AgIO₃ [Pca2₁] | HSE06, corrected for spin-orbit coupling | theoretical least direct gap: 4.06 eV [experimental value: band gap 3.4 eV (approximate value)]
Pd3P2S8 [P-3m1] | B3LYP | lattice constant a: 7.451 Å | lattice constant c: 7.995 Å [experimental value: a = 6.836, c = 7.239 Å (trigonal, single crystal)]
Zn₂P₂S₆ [C2/m] | HSE06+D3 | theoretical band gap: 3.30 eV [experimental value: optical gap 3.3 eV (taking the gap as direct, at room temperature, from a Tauc plot of absorption, on a single crystal)]
Ti₂GeC MAX phase [P6₃/mmc] | r²SCAN+D4 | volume: 13.2 Å³ per atom
Cu2CdSiS4 [Pmn21] | AM05 | lattice constant a: 7.560 Å | lattice constant b: 6.412 Å | lattice constant c: 6.199 Å [experimental value: a = 7.609, b = 6.481, c = 6.249 Å (single crystal, 296 K, single-crystal XRD, on the paper's own axes)]
NaI [Fm-3m] | r²SCAN+rVV10, Reuss's bound at 300 K | bulk modulus: 16 GPa [experimental value: bulk modulus 14.7 GPa (static compression)]
tetragonal BiOI [P4/nmm] | PBE | theoretical least direct gap: 1.87 eV [experimental value: smallest direct gap 1.94 eV (298 K, optical absorption)]
face-centered cubic Pd | PBE | elastic constant C33: 201 GPa | elastic constant C44: 60.0 GPa | elastic constant C66: 60.0 GPa [experimental value: C44 71.7 GPa (at room temperature, on a single crystal)]
inverse spinel NiFe2O4 [Imma] | r²SCANh | net magnetic moment: 0.29 μB per atom [experimental value: NiFe2O4 (spinel, Fd-3m): saturation moment per atom 0.329 μB (low temperature)]
α-Ti₃SiC₂ | r²SCAN+D3 | isotropic shear modulus: 154 GPa | isotropic Young's modulus: 369 GPa | isotropic Poisson's ratio: 0.194 | elastic constant C11: 395 GPa | elastic constant C12: 93.2 GPa | elastic constant C13: 110 GPa [experimental value: shear modulus 139 GPa, Young's modulus 320 GPa (312 MAX phase, ceramic, approximate), Poisson's ratio 0.2 (298 K)]
SrGa₂S₄ [Fddd] | r²SCAN+rVV10 | formation energy: -1.39 eV per atom
K3Ta2AsSe11 [Cc] | PBE | theoretical band gap: 1.20 eV
LaCuOSe [P4/nmm] | PBE | volume: 18.4 Å³ per atom [experimental value: volume 18.19 Å³/atom (diffraction)]
NaCl-type SrO, r²SCAN-relaxed geometry | AFQMC (remark: in a supercell of 8 atoms, carried to the infinite crystal by the RPA) | volume: 17.1 Å³ per atom [experimental value: volume 17.01 Å³/atom (diffraction)]
Tl₃CuNb₂Se₁₂ [P2₁/c] | MS2 | lattice constant a: 9.702 Å | lattice constant b: 13.475 Å | lattice constant c: 16.920 Å | cell angle β: 118.57 degrees
M'-YTaO₄ [P2/c] | revPBE+D3 | volume: 12.3 Å³ per atom [experimental value: volume 12.21 Å³/atom (diffraction)]